Computed values

Calculations on ZnSnF6 in R-3 with N12-SX yield a computed band gap of 6.04 eV. With DFT-HSE06, we obtain for WRu2Cu in Cmcm a computed band gap of 0.00 eV. With DFT-HSE06, we obtain for trigonal Pt2Ag in P-3m1 a computed band gap of 0.00 eV. With DD-PBE0, we obtain for cubic Cs2NaAsCl6 in Fm-3m a computed band gap of 5.12 eV. Calculations on triclinic As3P in P-1 with HSE06+D3(BJ) yield a computed band gap of 0.00 eV. With evGW0@r²SCAN, we obtain for rhombohedral Hg2Mg3S5 in R3m a computed band gap of 2.09 eV. Calculations on hexagonal LiSrAs in P-6m2 (constrained to the LiSrP lattice) with CAM-B3LYP yield a computed band gap of 3.87 eV. Calculations on tetragonal SrRuSi3 in I4mm (constrained to the SrRuGe3 lattice) with rev-vdW-DF2 yield a computed band gap of 0.00 eV. Calculations on Pt2ZnGa2 in P-3m1 with HSE12s yield a computed band gap of 0.00 eV. Experimentally, GaP (wurtzite, P63mc) has a band gap of 2.13 eV (nanostructure, 4 K). Calculations on wurtzite GaP in P63mc (-2.25% biaxial strain in the (11-20) plane, other dimensions held) with GW (G0W0@HSE06) yield a computed band gap of 2.11 eV. With DFT-HSE06, we obtain for orthorhombic Ag2ZnGeS2Se2 in Fmm2 a computed band gap of 1.11 eV. Experiment gives NbO (Pm-3m) a band gap of 0 eV (a metal, no gap). Calculations on tetragonal NbO (niobium(II) oxide) in P4/nmm with DFT-HSE06 yield a computed band gap of 0.00 eV. With DFT-HSE06, we obtain for orthorhombic WO2F2 (tungsten dioxydifluoride) in Pmc21 a computed band gap of 3.79 eV. Calculations on ZnLa2 in Cmcm with DFT-PBEsol yield a computed band gap of 0.00 eV. With DFT-HSE06, we obtain for rhombohedral RuPt2Al4 in R-3m (uniaxial strain ∥ [0001]: +2%) a computed band gap of 0.00 eV. With optPBE-vdW, we obtain for monoclinic NaN3 (sodium azide) in C2/m a computed band gap of 3.93 eV.